Simulation summary

| crystal | space group | case | theory | remark | result | expt. |
|---|---|---|---|---|---|---|
| Cu1 Ta3 | Pm-3m, #221 | - | r2SCAN | - | ρ 15.15 g cm⁻³; average nearest-neighbor distance ⟨dNN⟩ 2.864 Å; lattice constant a 4.050 Å; average Ta-site bond length (12 nearest neighbors) 2.864 Å | - |
| Hf4 S1 Se7 | Cm, #8 | (100) biaxial strain, ε = -2.4% | PBE+D3(BJ) | - | volume per atom 22.9 Å3/atom | - |
| O6 Pb2 Sn1 Zr1 | Pmm2, #25 | uniaxial [100] strain of +1.5% | HSE06@PBE | - | calculated minimum direct band gap 3.880 eV | - |
| Fe1 O6 Ru1 Sc2 | R3, #146 | - | SevenNet-0 (machine-learned potential) | - | lowest Γ-point phonon frequency excluding acoustic modes (imaginary reported as negative) 140.5 cm^-1 | - |
| rock-salt YTe | Fm-3m | - | PET-OMat-S (machine-learned potential) | - | G_Hill 15.72 GPa; E_Hill 43.38 GPa; elastic stiffness c11 144.8 GPa; elastic stiffness c12 17.71 GPa; elastic stiffness c44 2.72 GPa | - |
| Al5 As3 P2 | I-4m2, #119 | uniaxial [100] strain of +2% | PBEsol | - | strain energy 2.916 meV/atom; uniaxial stress σ (positive in tension) 2.148 GPa | - |
| C5 Hf1 Si4 | I-4, #82 | - | GFN1-xTB (tight binding) | - | effective mass of electrons 2.89 m0 | - |
| Bi1 Ga1 Ge1 Te4 | - | two-dimensional crystal | HSE06 | - | calculated band gap 0.00 eV | - |
| Ni1 O6 Ti2 Zn1 | R3, #146 | - | PBE | - | magnetic moment per atom 0.20 μB per atom | - |
| L12 Fe3Pt | Pm-3m, #221 | uniaxial [001] strain of +2% | LDA | - | calculated band gap 0.00 eV | - |
| Al1 Ga1 In2 O6 | R3, #146 | - | PBEsol | - | effective mass of electrons 0.23 m0 | - |
| anatase-type tin(IV) oxide | - | - | PBE | without LO-TO splitting | highest Γ-point phonon frequency 698 cm^-1 | SnO2 (rutile, P42/mnm): highest zone-centre phonon 776 cm⁻¹ (single crystal, B2g, Raman) |
| LaFeAl2O6 | I-42m | - | PBEsol | not the ground state | effective mass of electrons 1.92 m0 | - |
| Al2 Ga1 N4 Sc1 | P4mm, #99 | uniaxial [100] strain of -2% | PET-OMat-S (machine-learned potential) | - | volume per atom 9.5 Å3/atom | - |
| S1 Se1 Zn2 | P6_3mc, #186 | (0001) biaxial strain, ε = +3% | PBE+D3(BJ) | - | calculated minimum direct band gap 1.280 eV | - |
| Co2 Pd1 | P6_3/mmc, #194 | - | PBEsol | - | formation enthalpy 0.23 eV/atom | - |
| N6 Nb1 Ti5 | C2/m, #12 | (001) biaxial strain, ε = -3% | PBEsol | - | D(E) averaged from about 0.4 eV below to about 0.4 eV above EF 0.395 states/eV per atom; strain energy 36.12 meV/atom; average in-plane stress (tensile positive) -21.17 GPa | - |
| B1 Be2 F2 O3 Rb1 | R32, #155 | - | PBEsol | - | volume per atom 12.6 Å3/atom | volume 12.53 Å³/atom (293 K, diffraction) |
| Br1 P1 Sn1 | P3m1, #156 | at 1 GPa | GLLB-SC | - | calculated minimum direct band gap 1.843 eV | - |
| tellurium(II) iodide | P4_2/mnm, #136 | - | r2SCAN+D3(BJ) | - | lattice constant a 8.487 Å; unit-cell edge length c 4.095 Å; ρ 4.294 g cm⁻³; average nearest-neighbor distance ⟨dNN⟩ 2.986 Å | - |
| dicopper oxide | Pn-3m, #224 | at 2 GPa | PBE+U | - | calculated band gap 0.73 eV | Cu2O (Pn-3m) at ambient pressure: band gap 2.1 eV (298 K) |
| SnNbH4 | R-3m | on the lattice of TiNbH4 | r2SCAN | - | D(E) averaged from about 0.2 eV below to about 0.2 eV above EF 0.377 states/eV per atom | - |
| Ge1 Ni8 Si7 | Pm, #6 | - | GFN1-xTB (tight binding) | doubtful: it relaxed to a cell whose proportions differ from the given one's by over 8% | volume per atom 13.8 Å3/atom | - |
| half-Heusler LiMgBi | F-43m, #216 | - | r2SCAN | - | G_Hill 25.27 GPa; E_Hill 61.04 GPa; elastic stiffness c11 62.83 GPa; elastic stiffness c12 20.86 GPa; elastic stiffness c44 28.60 GPa | - |
| B1 Ga1 N1 P1 | Pmn2_1, #31 | - | MS2 | - | formation enthalpy -0.48 eV/atom | - |
| hafnium(IV) telluride | - | two-dimensional crystal | LDA | - | vacuum work function 4.94 eV | - |
| Cd2SSe | P-4m2 | +3% biaxial strain in the (001) plane | Stillinger-Weber (force field) | - | strain energy 14.59 meV/atom; average in-plane stress (tensile positive) 2.860 GPa | - |
| Cu5Hg | P3m1 | - | PBE | - | ρ 10.18 g cm⁻³; average nearest-neighbor distance ⟨dNN⟩ 2.573 Å; lattice constant a 2.769 Å; unit-cell edge length c 25.45 Å; average Cu-site bond length (12 nearest neighbors) 2.690 Å | - |
| C1 Hf1 N1 Ti1 | P4/mmm, #123 | (001) biaxial strain, ε = +1.5% | MACE-MPA-0 (machine-learned potential) | - | volume per atom 11.3 Å3/atom | - |
| Fe3Pt4Ni5 | Pmmm | - | MACE-MPA-0 (machine-learned potential) | - | lowest Γ-point phonon frequency excluding acoustic modes (imaginary reported as negative) 72.98 cm^-1 | - |
| LaAu | Cmcm | at 0.5 GPa | WC | - | D(E) averaged from about 0.2 eV below to about 0.2 eV above EF 0.715 states/eV per atom; average band velocity magnitude at EF 4.466 10⁵ m/s | - |
| Cl1 H2 Li1 O1 | Cmcm, #63 | - | PET-OMat-S (machine-learned potential) | - | lowest Γ-point phonon frequency excluding acoustic modes (imaginary reported as negative) 41.11 cm^-1 | - |